DFT results

According to DFT (r2SCAN), K<sub>2</sub>CuMn<sub>2</sub>(SH)S<sub>3</sub> in Cm has a largest atomic magnetic moment of 3.95 μB, a magnetisation μ<sub>0M</sub> of 0.00 T and an energy of the lowest non-ferromagnetic order relative to the ferromagnetic state of -252 meV per magnetic atom.
According to DFT (r2SCAN), Sr<sub>2</sub>RuNbO<sub>6</sub> in P2<sub>1</sub>/c has a largest atomic magnetic moment of 0.62 μB, a magnetisation μ<sub>0M</sub> of 0.09 T and an energy of the lowest non-ferromagnetic order relative to the ferromagnetic state of 21 meV per magnetic atom.
According to DFT (r2SCAN), Hf<sub>6</sub>V<sub>2</sub>Ge in P-3m1 has a largest atomic magnetic moment of 1.92 μB, a magnetisation μ<sub>0M</sub> of 0.00 T, a magnitude of the spin polarization at the Fermi level of 0.00 % and an energy of the lowest non-ferromagnetic order relative to the ferromagnetic state of -33 meV per magnetic atom.
At the r²SCAN+rVV10 level, CuSc<sub>2</sub>O<sub>3</sub>(TeO<sub>3</sub>) in Pc shows a largest atomic magnetic moment of 0.61 μB, a magnetisation μ<sub>0M</sub> of 0.00 T and an energy of the lowest non-ferromagnetic order relative to the ferromagnetic state of -14 meV per magnetic atom.
According to r²SCAN+U, Cu<sub>3</sub>MgO<sub>4</sub> in Pmm2 has a largest atomic magnetic moment of 0.69 μB, a magnetisation μ<sub>0M</sub> of 0.00 T and an energy of the lowest non-ferromagnetic order relative to the ferromagnetic state of -78 meV per magnetic atom.
According to r²SCAN+U, Sr<sub>2</sub>YMnO<sub>5</sub> in P2<sub>1</sub>/m has a largest atomic magnetic moment of 3.22 μB, a magnetisation μ<sub>0M</sub> of 0.00 T and an energy of the lowest non-ferromagnetic order relative to the ferromagnetic state of -48 meV per magnetic atom.
According to DFT (r2SCAN), TiNbAs2 in P21/m (remark: the magnetic order is undecided) has a largest atomic magnetic moment of 0.49 μB, a magnetisation μ<sub>0M</sub> of 0.00 T, a magnitude of the spin polarization at the Fermi level of 0.00 % and an energy of the lowest non-ferromagnetic order relative to the ferromagnetic state of -1 meV per magnetic atom.
At the r²SCAN+rVV10 level, Cs<sub>2</sub>V<sub>2</sub>As<sub>2</sub>S in Cmmm shows a largest atomic magnetic moment of 1.76 μB, a magnetisation μ<sub>0M</sub> of 0.00 T, a magnitude of the spin polarization at the Fermi level of 0.00 % and an energy of the lowest non-ferromagnetic order relative to the ferromagnetic state of -15 meV per magnetic atom.
According to hybrid DFT (HSE06), Ni<sub>6</sub>Co<sub>2</sub>Mn<sub>6</sub>MoO<sub>24</sub> in P-3 (remark: the magnetic order is undecided) has a largest atomic magnetic moment of 2.55 μB, a magnetisation μ<sub>0M</sub> of 0.19 T and an energy of the lowest non-ferromagnetic order relative to the ferromagnetic state of -59 meV per magnetic atom.
According to r²SCAN+rVV10, TiRu<sub>2</sub>O<sub>7</sub> in P4<sub>2</sub>/mmc has a largest atomic magnetic moment of 1.01 μB, a magnetisation μ<sub>0M</sub> of 0.00 T and an energy of the lowest non-ferromagnetic order relative to the ferromagnetic state of -94 meV per magnetic atom.
According to r²SCAN+rVV10, AlVSeS<sub>3</sub> in P3m1 (remark: the magnetic order is undecided) has a largest atomic magnetic moment of 1.01 μB, a magnetisation μ<sub>0M</sub> of 0.09 T, a magnitude of the spin polarization at the Fermi level of 37 % and an energy of the lowest non-ferromagnetic order relative to the ferromagnetic state of 0.0 meV per magnetic atom.
At the r²SCAN+U level, Ca2La2Cu3O8 in I4/mmm shows a largest atomic magnetic moment of 0.58 μB and a magnetisation μ<sub>0M</sub> of 0.00 T.
At the r²SCAN+rVV10 level, MnSc<sub>2</sub>HfSe<sub>6</sub> in P-1 shows a largest atomic magnetic moment of 4.32 μB, a magnetisation μ<sub>0M</sub> of 0.00 T and an energy of the lowest non-ferromagnetic order relative to the ferromagnetic state of -14 meV per magnetic atom.
According to r²SCAN+rVV10, FeTe (iron monotelluride) in Cmme has a largest atomic magnetic moment of 3.06 μB, a magnetisation μ<sub>0M</sub> of 0.00 T and an energy of the lowest non-ferromagnetic order relative to the ferromagnetic state of -133.2 meV per magnetic atom. In experiments on FeTe (P4/nmm), the ordered moment is 2.3 μB (for Fe, approximate).
At the DFT (r2SCAN) level, Cs<sub>3</sub>PrN<sub>2</sub> in P-1 (remark: 4f moments left out) shows a largest atomic magnetic moment of 0.13 μB, a magnetisation μ<sub>0M</sub> of 0.00 T and a magnitude of the spin polarization at the Fermi level of 0.00 %.
At the DFT (r2SCAN) level, BaCu<sub>3</sub>O<sub>4</sub> in Cmmm shows a largest atomic magnetic moment of 0.57 μB and a magnetisation μ<sub>0M</sub> of 0.00 T.
At the r²SCAN+U+rVV10 level, SnV2O5 in C2/c shows a largest atomic magnetic moment of 1.48 μB, a magnetisation μ<sub>0M</sub> of 0.52 T and an energy of the lowest non-ferromagnetic order relative to the ferromagnetic state of 1 meV per magnetic atom.
According to r²SCAN+rVV10, FeScGeSe<sub>5</sub> in R3m (remark: the magnetic order is undecided) has a largest atomic magnetic moment of 2.77 μB, a magnetisation μ<sub>0M</sub> of 0.00 T and a magnitude of the spin polarization at the Fermi level of 0.00 %.
At the DFT (r2SCAN) level, Y<sub>9</sub>C in P2<sub>1</sub>/m (remark: the magnetic order is undecided) shows a largest atomic magnetic moment of 0.40 μB, a magnetisation μ<sub>0M</sub> of 0.11 T, a magnitude of the spin polarization at the Fermi level of 13 % and an energy of the lowest non-ferromagnetic order relative to the ferromagnetic state of 0.0 meV per magnetic atom.
At the DFT (r2SCAN) level, V<sub>3</sub>CrGa<sub>2</sub>N<sub>2</sub> in P3m1 shows a largest atomic magnetic moment of 2.16 μB, a magnetisation μ<sub>0M</sub> of 0.00 T, a magnitude of the spin polarization at the Fermi level of 0.00 % and an energy of the lowest non-ferromagnetic order relative to the ferromagnetic state of -36 meV per magnetic atom.
According to DFT (r2SCAN), L12 NiPt3 in Pm-3m has a largest atomic magnetic moment of 1.08 μB, a magnetisation μ<sub>0M</sub> of 0.00 T, a magnitude of the spin polarization at the Fermi level of 0.00 % and an energy of the lowest non-ferromagnetic order relative to the ferromagnetic state of -24 meV per magnetic atom.
At the DFT (r2SCAN) level, NaSr<sub>8</sub>Ta<sub>3</sub>O<sub>15</sub> in P6<sub>3</sub>/m (remark: the magnetic order is undecided) shows a largest atomic magnetic moment of 0.03 μB and a magnetisation μ<sub>0M</sub> of 0.05 T.
According to DFT (r2SCAN), Bi<sub>2</sub>MnHfS<sub>6</sub> in C2/m has a largest atomic magnetic moment of 4.27 μB, a magnetisation μ<sub>0M</sub> of 0.00 T and an energy of the lowest non-ferromagnetic order relative to the ferromagnetic state of -13 meV per magnetic atom.
According to r²SCAN+rVV10, Ru<sub>3</sub>Se<sub>5</sub>F<sub>2</sub> in Pca2<sub>1</sub> has a largest atomic magnetic moment of 1.92 μB, a magnetisation μ<sub>0M</sub> of 0.02 T, a magnitude of the spin polarization at the Fermi level of 58 % and an energy of the lowest non-ferromagnetic order relative to the ferromagnetic state of -23 meV per magnetic atom.
At the r²SCAN+U level, Fr<sub>2</sub>NiFeO<sub>4</sub> in R-3 shows a largest atomic magnetic moment of 3.62 μB, a magnetisation μ<sub>0M</sub> of 0.00 T and an energy of the lowest non-ferromagnetic order relative to the ferromagnetic state of -388 meV per magnetic atom.
According to r²SCANh, RuCrO4 in No. 109 has a largest atomic magnetic moment of 2.27 μB and a magnetisation μ<sub>0M</sub> of 0.00 T.
According to DFT (r2SCAN), TiVPd<sub>2</sub>Si<sub>2</sub> in Pmn2<sub>1</sub> (remark: the magnetic order is undecided) has a largest atomic magnetic moment of 1.58 μB, a magnetisation μ<sub>0M</sub> of 0.14 T, a magnitude of the spin polarization at the Fermi level of 5 % and an energy of the lowest non-ferromagnetic order relative to the ferromagnetic state of 1.3 meV per magnetic atom.
At the DFT (PBEsol) level, Co<sub>5</sub>AlSi<sub>2</sub> in P4/mmm (remark: the magnetic order is undecided) shows a largest atomic magnetic moment of 1.81 μB, a magnetisation μ<sub>0M</sub> of 0.42 T, a magnitude of the spin polarization at the Fermi level of 25 % and an energy of the lowest non-ferromagnetic order relative to the ferromagnetic state of 1 meV per magnetic atom.
According to DFT (r2SCAN), Ca2RhSi in P4/nmm has a largest atomic magnetic moment of 0.04 μB, a magnetisation μ<sub>0M</sub> of 0.02 T and a magnitude of the spin polarization at the Fermi level of 18 %.
According to r²SCAN+rVV10, Heusler Rh<sub>2</sub>MnGe in Fm-3m has a largest atomic magnetic moment of 3.86 μB, a magnetisation μ<sub>0M</sub> of 1.07 T, a magnitude of the spin polarization at the Fermi level of 85 % and an energy of the lowest non-ferromagnetic order relative to the ferromagnetic state of 155 meV per magnetic atom. When it is measured, the saturation moment per atom is 1.155 μB (saturation magnetisation).
At the r²SCAN+rVV10 level, NbCo<sub>3</sub>P<sub>2</sub> in P2<sub>1</sub>/m shows a largest atomic magnetic moment of 1.29 μB, a magnetisation μ<sub>0M</sub> of 0.33 T, a magnitude of the spin polarization at the Fermi level of 2 % and an energy of the lowest non-ferromagnetic order relative to the ferromagnetic state of 11 meV per magnetic atom.
According to hybrid DFT (HSE06), CuCo<sub>2</sub>O<sub>4</sub> (copper cobaltite) in I4<sub>1</sub>/amd has a largest atomic magnetic moment of 0.75 μB, a magnetisation μ<sub>0M</sub> of 0.00 T and an energy of the lowest non-ferromagnetic order relative to the ferromagnetic state of -5 meV per magnetic atom.